First-principles data

compound & space group & case & functional & remark & result & expt. \\
\hline
MnRuNiAl & F-43m, cubic & +1.5% [001] uniaxial strain & r2SCAN+rVV10 & - & density of states within about 0.2 eV of the Fermi level 0.404 states/eV per atom; mean Fermi velocity 1.901 10⁵ m/s; spin polarisation near the Fermi level 77.84 %; largest spin moment on one atom 3.473 μB; energy relative to the unstrained cell 1.705 meV/atom; uniaxial stress, positive in tension 2.810 GPa & - \\
Fr2WOCl5 & I4mm, tetragonal & +2% isotropic strain within the (001) plane & PBEsol & doubtful: the average over energy may be far from the value at the Fermi level itself, and can even change the other way & density of states within about 0.2 eV of the Fermi level 0.513 states/eV per atom & - \\
CaCu2GaSi & I4mm, tetragonal & - & HSE06 & - & density of states within about 0.2 eV of the Fermi level 0.303 states/eV per atom & - \\
PdCuSbO & P4/nmm & - & HSE06 & - & density of states within about 0.2 eV of the Fermi level 0.295 states/eV per atom; shear modulus (Hill average) 6.62 GPa; Young's modulus (Hill average) 19.08 GPa; elastic constant C11 123.2 GPa; elastic constant C12 99.48 GPa; elastic constant C13 31.33 GPa & - \\
K6Hg3O & C2/m, monoclinic & at a pressure of 1 GPa & optPBE-vdW & - & density of states within about 0.2 eV of the Fermi level 0.587 states/eV per atom & - \\
HfSnS3Se & Pm, monoclinic & fixed TiSnS3Se cell & rev-vdW-DF2 & - & density of states within about 0.2 eV of the Fermi level 0.157 states/eV per atom & - \\
Zr2Zn2GaAl & P-6m2, hexagonal & - & WC & - & density of states within about 0.2 eV of the Fermi level 0.375 states/eV per atom & - \\
LaRu2SiAs & I4mm & +1% biaxial strain in the (001) plane & r²SCAN & - & density of states within about 0.2 eV of the Fermi level 0.410 states/eV per atom; energy relative to the unstrained cell 3.424 meV/atom; mean in-plane stress, positive in tension 3.059 GPa & - \\
HfNb2Se6 & P-31m, trigonal & - & r²SCAN & - & density of states within about 0.2 eV of the Fermi level 0.519 states/eV per atom & - \\
Mg2GaSi & Amm2, orthorhombic & -0.75% [100] uniaxial strain & TM & - & density of states within about 0.2 eV of the Fermi level 0.217 states/eV per atom; mean Fermi velocity 8.366 10⁵ m/s; energy relative to the unstrained cell 0.417 meV/atom; uniaxial stress, positive in tension -0.934 GPa & - \\
LaNiSi2 & R3m & on the lattice of SrNiSi2 & HSE06 & - & density of states within about 0.2 eV of the Fermi level 0.416 states/eV per atom; mean Fermi velocity 4.699 10⁵ m/s & - \\
Sr6Si2N & Fm-3m & - & r2SCAN-L & - & density of states within about 0.2 eV of the Fermi level 0.588 states/eV per atom & - \\
LaYGaZn & F-43m, cubic & fixed LaYGaAl cell & r²SCAN & - & density of states within about 0.2 eV of the Fermi level 0.759 states/eV per atom; mean Fermi velocity 3.352 10⁵ m/s; Drude plasma energy (mean over directions) 3.485 eV; resistivity times mean free path, ρλ (mean over directions) 18.50 10⁻¹⁶ Ω m² & - \\
MgPtPd2 & P4/mmm & -2% biaxial strain in the (001) plane & optPBE-vdW & - & density of states within about 0.2 eV of the Fermi level 1.021 states/eV per atom; mean Fermi velocity 3.671 10⁵ m/s; mean in-plane stress, positive in tension -2.739 GPa & - \\
Sc4S & R-3m, rhombohedral & at a pressure of 2 GPa & HSE06 & - & density of states within about 0.2 eV of the Fermi level 0.927 states/eV per atom & - \\
WMoC & P-3m1, trigonal & - & MS1 & - & density of states within about 0.2 eV of the Fermi level 0.464 states/eV per atom & - \\
cubic ReO3 & - & - & vdW-DF & - & density of states within about 0.2 eV of the Fermi level 0.230 states/eV per atom; mean Fermi velocity 8.386 10⁵ m/s; Drude plasma energy (mean over directions) 5.562 eV; resistivity times mean free path, ρλ (mean over directions) 13.33 10⁻¹⁶ Ω m² & plasma energy 5.5 eV (by Drude analysis of optical data, on a bulk sample) \\
BaRuP & P4/nmm & - & WC & - & density of states within about 0.2 eV of the Fermi level 0.624 states/eV per atom & - \\
PtCd5 & P-62m, hexagonal & - & HSE06 & - & density of states within about 0.2 eV of the Fermi level 0.252 states/eV per atom & - \\
PtZn2Si & P63/mmc, hexagonal & fixed PtZn2Al cell & PBEsol & - & density of states within about 0.2 eV of the Fermi level 0.210 states/eV per atom & - \\
BaSr2Zn & I4/mmm & - & r2SCAN+SOC & - & density of states within about 0.2 eV of the Fermi level 0.957 states/eV per atom & - \\
CuGeAs2 & I-42d & - & HSE06 & - & density of states within about 0.2 eV of the Fermi level 0.413 states/eV per atom & - \\
LiTcF6 & Fm-3m & - & r²SCAN & - & density of states within about 0.2 eV of the Fermi level 1.705 states/eV per atom & - \\
Cu3Au-type Mn3Ge & - & +2.4% [001] uniaxial strain & SCAN+rVV10 & - & density of states within about 0.2 eV of the Fermi level 0.767 states/eV per atom; mean Fermi velocity 2.010 10⁵ m/s; spin polarisation near the Fermi level -19.05 %; largest spin moment on one atom 3.009 μB; energy relative to the unstrained cell 5.037 meV/atom; uniaxial stress, positive in tension 3.313 GPa & unstrained Mn3Ge (Pm-3m): ordered moment 0.87 μB (powder, for Mn, saturation magnetisation per Mn) \\